trigonal NbMo₃Se₇Te (P3m1), under an applied pressure of 4.5 GPa by SCAN+rVV10 => atomic volume 19.8 Å³ per atom
rhombohedral PtF₃ (R3̄c) by r²SCAN => atomic volume 13.7 Å³ per atom
monoclinic InGa₂As₂Sb (Cm) by r²SCAN => atomic volume 26.8 Å³ per atom
trigonal KPdS₆Br (P312) by optB88-vdW (remark: doubtful: it relaxed to a cell whose proportions differ from the given one's by over 8%) => atomic volume 27.1 Å³ per atom
orthorhombic V₃B₄ (Immm), +1% uniaxial strain parallel to [100] by PET-OMat-S (machine-learned potential) => atomic volume 8.6 Å³ per atom; vs expt.: unstrained V3B4 (Immm): volume = 8.62 Å³/atom (295 K, diffraction)
trigonal GaAl₃P₃As (P3m1) by r²SCAN => atomic volume 21.1 Å³ per atom
cubic AuGa₇ (Fm3̄m) by LDA => atomic volume 17.0 Å³ per atom
tetragonal Li₂MgGeTe₄ (I4̄) by r²SCAN => atomic volume 31.5 Å³ per atom
rhombohedral CsRbSn₂O₃ (R3̄m) by r2SCAN+D3(BJ) => atomic volume 24.4 Å³ per atom
cubic Ge₂Si (Fm3̄m) by GGA-PBEsol => atomic volume 19.1 Å³ per atom
B7N2P4As (R3m) by r2SCAN+rVV10 => atomic volume 10.3 Å³ per atom
tetragonal CoAl₄ (I4/m) by EAM (force field) => atomic volume 15.5 Å³ per atom
monoclinic La₂HfZn₃In₆ (C2/m) by PET-MAD-S 1.6 (machine-learned potential) => atomic volume 23.3 Å³ per atom
BiSbSTe2 (C2/m) by HSE06+D3(BJ) => atomic volume 29.2 Å³ per atom
tetragonal Ti₂ZnNi₃Al₂ (P4̄m2) by GGA-PBEsol => atomic volume 12.8 Å³ per atom
tetragonal MnCr₇ (I4/mmm) by PET-OMat-S (machine-learned potential) => atomic volume 11.5 Å³ per atom